Ru<sub>7</sub>Ir in Cmm2; PBEsol; atomic volume: 13.4 Å^3/atom
rock-salt CaO; r2SCAN+rVV10; atomic volume: 13.8 Å^3/atom [measured: volume 13.91 Å³/atom (diffraction)]
NiZn<sub>2</sub>Si in I4/mmm; MACE-MPA-0 (machine-learned potential); lowest q = 0 optical phonon frequency ν<sub>opt</sub> (minus sign if imaginary): 97.84 cm-1
Ba3NbSn2O9 in P-3m1; r2SCAN; atomic volume: 14.6 Å^3/atom
Y<sub>3</sub>GaAl<sub>2</sub>N<sub>6</sub> in P3m1; r2SCAN+SOC; hole effective mass m<sub>h</sub>* harmonically averaged over directions: 2.054 mₑ
Ca5Se4Te in I4/m; r2SCAN+rVV10 (remark: doubtful); CBM effective mass: 0.38 mₑ
MgTiPtIr in F-43m; r2SCAN; N(E) within ~0.2 eV of E<sub>F</sub>: 0.635 states/eV per atom; average v<sub>F</sub>: 4.481 10⁵ m/s; free-carrier plasma energy averaged over all directions: 5.029 eV; bulk resistivity × MFP, directional mean: 9.740 10⁻¹⁶ Ω m²
Rh<sub>2</sub>CuZn<sub>3</sub> in Cmmm; SevenNet-l3i5 (machine-learned potential); lowest q = 0 optical phonon frequency ν<sub>opt</sub> (minus sign if imaginary): 82.89 cm-1
Co<sub>3</sub>PtSi<sub>4</sub> in R3; PBEsol; N(E) within ~0.2 eV of E<sub>F</sub>: 0.440 states/eV per atom; G<sub>VRH</sub>: 87.29 GPa; Hill Young's modulus E<sub>H</sub>: 232.8 GPa; C<sub>11</sub>: 350.1 GPa; C<sub>12</sub>: 171.8 GPa; C<sub>13</sub>: 169.1 GPa
LiHgBr<sub>3</sub> in C2/m, +0.5% biaxial strain in the (001) plane; r2SCAN+D3(BJ); lowest q = 0 optical phonon frequency ν<sub>opt</sub> (minus sign if imaginary): 11.60 cm-1
Fe<sub>3</sub>O<sub>4</sub> in Fd-3m; PBEsol+SOC (remark: doubtful: the run may have ended in a false, metastable or unconverged electronic or spin state); magnetization M: 0.86 μB per atom [measured: saturation moment per atom 0.586 μB (approximate)]
BiSBr in P21/m, -0.8% biaxial strain in the (100) plane; r2SCAN+D4+SOC; theoretical minimum direct energy gap: 1.383 eV [measured: BiSBr (Pnma): smallest direct gap 2.03 eV (film, photothermal deflection spectroscopy)]
Mg<sub>2</sub>AuRh in P4/mmm; r2SCAN; atomic volume: 15.8 Å^3/atom
WHfMoO6 in P1, triclinic; r2SCANh (remark: not the ground state); maximum site-projected spin moment: 0.951 Bohr magnetons
Pb<sub>2</sub>LaTaO<sub>6</sub> in R-3; r2SCAN; CBM effective mass: 0.47 mₑ
Nb<sub>2</sub>CoSi<sub>2</sub> in Immm; MACE-MPA-0 (machine-learned potential); incompressibility: 209 GPa
Au<sub>2</sub>AgPd<sub>3</sub>In<sub>2</sub> in C222; vdW-DF2; atomic volume: 19.8 Å^3/atom
RbCoF<sub>6</sub> in R-3m; HSEsol; maximum site-projected spin moment: 1.663 Bohr magnetons
SrMg2Ag4 in I4/mmm; PBEsol; G<sub>VRH</sub>: 23.96 GPa; Hill Young's modulus E<sub>H</sub>: 63.48 GPa; C<sub>11</sub>: 102.8 GPa; C<sub>12</sub>: 54.03 GPa; C<sub>13</sub>: 31.17 GPa; C<sub>33</sub>: 106.4 GPa
delta-Sb<sub>2</sub>Te, +1% biaxial strain in the (0001) plane; HSE06+D3(BJ); atomic volume: 29.9 Å^3/atom
Pb<sub>3</sub>CdSn<sub>2</sub>Te<sub>6</sub> in Amm2; HSE06; ΔH<sub>f</sub>: -0.38 eV per atom
NiPt<sub>3</sub> in Pm-3m, on the lattice of TaPt3; PBEsol; theoretical electronic band gap: 0.00 eV
HfNb<sub>5</sub> in Cmmm; r2SCAN; incompressibility: 157 GPa
MgAu2Al in Fm-3m; r2SCAN; electron-phonon coupling constant λ: 0.649; electronic mean free path ℓ at 300 K: 10.52 nm